Computed values

We ran r²SCAN+rVV10 on tetragonal VGa3 [I4/mmm] and found that its DOS within ~0.4 eV of E_F is 0.233 states/eV per atom.
When Hg substituting for Ga in In3GaTe4 [Cmmm] (1 in 4) is calculated with DFT-PBEsol, the DOS within ~0.4 eV of E_F is 0.398 states/eV per atom.
When a Te substitutional on P (Te_P) in hexagonal W2Fe3P [P63/mmc] (1/6 substitution) is calculated with DFT-r2SCAN, the DOS within ~0.4 eV of E_F is 0.784 states/eV per atom, the spin polarization near the Fermi level is -18.16 %, the net magnetic moment of the simulation cell (spin only) is 39.47 μB and the largest single-site spin moment (m_max) is 2.239 μB.
We ran DFT (LDA) on tetragonal Zr2Co2Sn [P4/mbm] and found that its DOS within ~0.2 eV of E_F is 0.806 states/eV per atom.
When a (100) slab of tetragonal U2Co2Al [P4/mbm] (14.0 Å slab) is calculated with DFT-PBEsol, the surface energy is 2.4 J m-2.
When a (010) slab of monoclinic CrPd2Au6 [C2/m] (7.9 Å slab) is calculated with DFT-r2SCAN (remark: not the ground state), the mean nearest-neighbour (NN) spacing is 2.784 Å, the film thickness (nucleus to nucleus) is 6.071 Å and the smallest interatomic separation is 2.719 Å.
When hexagonal BaSi4O9 [P-6c2] is calculated with DFT (LDA) (remark: doubtful: it includes the strain energy of another functional's geometry), the enthalpy of formation is -3.3 eV per atom.
We ran DFT-HSE06 on a (11-20) slab of trigonal Mo2CoNi2Si4 [P-3m1] (5.6 Å slab) and found that its DOS within ~0.2 eV of E_F is 0.344 states/eV per atom.
When a (10-11) slab of rhombohedral Rh2AgSn4 [R-3m] (3.6 Å slab) is calculated with DFT-PBEsol, the theoretical band gap is 0.0 eV.
We ran DFT-r2SCAN on Zn substituting for Hg (site 5 of 5) in CdHg5STe5 [Cm] (1 in 15) and found that its length of lattice vector a is 15.11 Å, its lattice parameter b is 4.551 Å, its c-axis lattice parameter is 12.84 Å, its mean distance between the dopant and its 4 nearest neighbours is 2.655 Å and its ΔV/V (per-atom volumes) is -1.217 %.
When a Se substitutional on I (Se_I) in orthorhombic Li3ClI2 [Imm2] (1/10 substitution) is calculated with DFT-PBEsol, the substitution energy is 2.2 eV.
We ran DFT-r2SCAN on a Zn substitutional on Mg (Zn_Mg) in tetragonal MgTi [P4/nmm] (1/18 substitution) and found that its substitution energy is -0.3 eV.
When a Ga substitutional on vanadium (Ga_V) in alpha-V2O5 [Pmmn] (1/8 substitution) is calculated with DSH, the theoretical largest E_g near the Fermi energy is 3.662 eV, the theoretical E_gap (HOMO-LUMO) is 3.662 eV, the net magnetic moment of the simulation cell (spin only) is 2 μB and the largest single-site spin moment (m_max) is 1.524 μB. In the lab, undoped V2O5 (orthorhombic layered (Pmmn)) shows an optical gap of 2.3 eV (single crystal, 300 K, transmission EELS).
We ran SevenNet-l3i5 (machine-learned potential) on a N substitutional on O (N_O) in tetragonal MgLa2YO [P4/mmm] (1/6 substitution) and found that its substitution energy is 2.4 eV.
When a (100) slab of tetragonal LaInOSe2 [P4/nmm] (6.1 Å slab) is calculated with PET-MAD-S 1.6 (machine-learned potential), the surface energy is 0.7 J m-2.
When a (10-10) slab of trigonal LuAgTe2 [P-3m1] (11.1 Å slab) is calculated with DFT-r2SCAN, the ionization energy is 5.3 eV.